According to HSE, Cd2Hg2SeTe3 in Fmm2 has a ΔEf of -0.45 eV atom⁻¹. According to GGA-PBEsol, Ga2LaNi4Y in P-6m2 (under biaxial strain of +1.2% in the (0001) plane) has a V/N of 17.0 Å³/atom. According to r²SCAN, Mn3Ta5 in P4/mmm has a ΔEf of -0.08 eV atom⁻¹. According to AM05, ordered InP0.4Sb0.6 in Imm2 (remark: doubtful: it includes the strain energy of another functional's geometry) has a ΔEf of -0.11 eV atom⁻¹. According to PET-OMat-S (machine-learned potential), CGaHfNb in P-6m2 has a V/N of 15.5 Å³/atom. According to LDA, AlNiO3 in R3c (constrained to the TiNiO3 lattice) has a DOS near EF (about ±0.2 eV) of 0.370 states/eV per atom, a spin polarisation of the electronic states near the Fermi level of 41.18 % and a maximum local spin moment of 0.683 Bohr magnetons. According to MN15, HgN2 in C2/m has a theoretical energy gap of 2.07 eV. At the HSE level, BaRuNi3O8 in R-3m shows a maximum local spin moment of 2.148 Bohr magnetons. At the MACE-MPA-0 (machine-learned potential) level, BeCd3S2Te2 in R3m shows a ΔEf of -0.52 eV atom⁻¹. At the r²SCAN level, α-B2O3 (uniaxial strain ε = -3% along [0001]) (remark: doubtful) shows a direction-averaged hole mass mh (harmonic mean) of 3.589 m_0. According to HSE, GeS2 in I-42d (+1% biaxial strain in the (100) plane) has a theoretical energy gap of 3.80 eV. Experiment gives unstrained GeS2 (amorphous) an optical gap of 3.07 eV. According to SOGGA, PSc in P63/mmc (starting from the NiAs-type structure) has a V/N of 18.6 Å³/atom. In experiments on PSc (Fm-3m), the volume is 18.74 Å³/atom (diffraction). According to r2SCAN-L, S2SeSnZn2 in C2/m (constrained to the SnNi2SeS2 lattice) has a theoretical energy gap of 0.00 eV. According to r²SCAN, Cr4AlGa in P4/nmm (remark: doubtful: the cells may be in different spin or electronic states, so their differences needn't come from the stated change) has a C33 of 297.8 GPa and a C44 of 111.4 GPa. According to GW (G0W0@PBE), 3R delafossite CuO2Y (under biaxial strain of -2.4% in the (10-10) plane) has a theoretical lowest direct bandgap of 3.765 eV. According to r²SCAN, Zr6ZnSb2 in P-62m (at 3 GPa) has a relative change in volume ΔV/V0 of -2.452 %. At the LDA level, a sheet of CdSn5O6 (-1.6% biaxial strain in its plane) shows a theoretical lowest direct bandgap of 1.317 eV. According to TM, Pb2ZnSnS4 in R-3m (remark: doubtful: it includes the strain energy of another functional's geometry) has a ΔEf of -0.51 eV atom⁻¹. According to HSE06+D3, CH3N3O2S in P-1 has a V/N of 11.4 Å³/atom. In experiments on CH3N3O2S (P-1), the volume is 11.45 Å³/atom (120 K, diffraction). At the r2SCAN+rVV10 level, Al2OSr6 in Fm-3m shows a ΔEf of -0.70 eV atom⁻¹. According to MS-B86bl, Co5MoSi4 in P4/mmm has a DOS near EF (about ±0.2 eV) of 0.324 states/eV per atom, a spin polarisation of the electronic states near the Fermi level of 44.09 % and a maximum local spin moment of 0.863 Bohr magnetons. According to GGA-PBEsol, Ni2GeSi in P21/m (-2% biaxial strain in the (001) plane) has a V/N of 12.2 Å³/atom. At the r²SCAN level, BaFGeSc in P4/nmm shows a mass density of 4.494 g/cm3, an average nearest-neighbor distance of 2.703 Å, a lattice parameter along the a axis of 4.670 Å, a lattice constant c of 9.282 Å and a mean bond length between the Ge site and its 4 nearest neighbours of 2.722 Å. At the r2SCAN+D3(BJ)-ATM level, As2C6Cl2S4 in P21/c (remark: doubtful: it includes the strain energy of another functional's geometry) shows a ΔEf of 0.11 eV atom⁻¹.